First-principles data

CuAg₃Cl₄ [P4̄3m]
functional: PET-OMat-S (machine-learned potential)
lowest zone-center optical phonon frequency (negative if imaginary): 17.83 cm-1

SiGe3 [P-6m2]
functional: PBEsol
lowest zone-center optical phonon frequency (negative if imaginary): 49.21 cm-1

cubic diamond (carbon), +3.6% shear deformation between [110] and [001]
functional: PBEsol
lowest zone-center optical phonon frequency (negative if imaginary): 1263 cm-1
mean high-frequency relative permittivity: 5.862
long-wavelength refractive index n∞ averaged over polarisation directions: 2.421
observed: unstrained C (diamond, Fd-3m): electronic permittivity = 5.5, refractive index = 2.417 (average index)

NaZnHCl2 [Pmmm]
functional: PET-OMat-S (machine-learned potential)
lowest zone-center optical phonon frequency (negative if imaginary): -44.65 cm-1

AlBO3 [R-3c], on the lattice of CrBO3
functional: r2SCAN
lowest zone-center optical phonon frequency (negative if imaginary): 278.5 cm-1

PdPtSi₂ [P2₁/m]
functional: MACE-MPA-0 (machine-learned potential)
lowest zone-center optical phonon frequency (negative if imaginary): 50.46 cm-1

MoSiC₂ [P3m1], +3% axial strain along [0001] at fixed cross-section
functional: PET-OMat-S (machine-learned potential)
lowest zone-center optical phonon frequency (negative if imaginary): 169.8 cm-1

La2Al3In [Pmm2]
functional: PET-OMat-S (machine-learned potential)
lowest zone-center optical phonon frequency (negative if imaginary): 69.30 cm-1

tetragonal hafnia, -3% (001) biaxial strain
functional: PBE
remark: doubtful
lowest zone-center optical phonon frequency (negative if imaginary): 104.3 cm-1

ordered In₀.₂Al₀.₈N [R3̄m], -1.5% (0001) biaxial strain
functional: PBEsol
lowest zone-center optical phonon frequency (negative if imaginary): 119.6 cm-1
mean high-frequency relative permittivity: 5.896
long-wavelength refractive index n∞ averaged over polarisation directions: 2.428
birefringence (ne − no): 0.088
observed: In0.2Al0.8N (alloy, P63mc): electronic permittivity = 4.8 (film, along c, 300 K, spectroscopic ellipsometry), size of the birefringence = 0.068 (film, at 413 nm, optically positive, spectroscopic ellipsometry)

potassium tetrachloropalladate [P4/mmm], (001) biaxial strain, ε∥ = +1.5%, ε⊥ = 0
functional: PBEsol
lowest zone-center optical phonon frequency (negative if imaginary): 71.88 cm-1

GaBSb₂ [R3m]
functional: PBEsol
lowest zone-center optical phonon frequency (negative if imaginary): 55.07 cm-1

Zr₂Ga [I4/mcm], in the unit cell of Zr₂Ni
functional: MACE-MPA-0 (machine-learned potential)
lowest zone-center optical phonon frequency (negative if imaginary): 97.69 cm-1

Hf2VN3 [I4/mmm]
functional: PET-OMat-S (machine-learned potential)
lowest zone-center optical phonon frequency (negative if imaginary): 108.3 cm-1

ordered W₀.₅Mo₀.₅Ru₃ [P6̄m2]
functional: MACE-MPA-0 (machine-learned potential)
lowest zone-center optical phonon frequency (negative if imaginary): 99.12 cm-1

HgCd4Te5 [I-4]
functional: Stillinger-Weber (force field)
lowest zone-center optical phonon frequency (negative if imaginary): 63.84 cm-1

Mn₃Co₂Ni [P3̄m1]
functional: SevenNet-0 (machine-learned potential)
lowest zone-center optical phonon frequency (negative if imaginary): 77.86 cm-1

SrAl₄ [I4/mmm], (100) biaxial strain, ε∥ = +1.6%, ε⊥ = 0
functional: PET-MAD-S 1.6 (machine-learned potential)
lowest zone-center optical phonon frequency (negative if imaginary): 86.56 cm-1

WSe2, sheet, +1% biaxial strain in its plane
functional: PBEsol
lowest zone-center optical phonon frequency (negative if imaginary): 172.6 cm-1

scandium phosphate [I4̄]
functional: MACE-MPA-0 (machine-learned potential)
lowest zone-center optical phonon frequency (negative if imaginary): 46.46 cm-1

BaTiO₂Te [I4mm]
functional: MACE-MPA-0 (machine-learned potential)
lowest zone-center optical phonon frequency (negative if imaginary): -205.4 cm-1

ordered Ta₀.₅Nb₀.₅Bi [Cm]
functional: PET-OMAD-S (machine-learned potential)
lowest zone-center optical phonon frequency (negative if imaginary): 54.62 cm-1

GeSiSb₂O [Cc]
functional: PBEsol
lowest zone-center optical phonon frequency (negative if imaginary): 43.26 cm-1

lithium antimonide [Fm3̄m], in the unit cell of Li₃Bi
functional: PBE
lowest zone-center optical phonon frequency (negative if imaginary): 138.0 cm-1
mean high-frequency relative permittivity: 10.43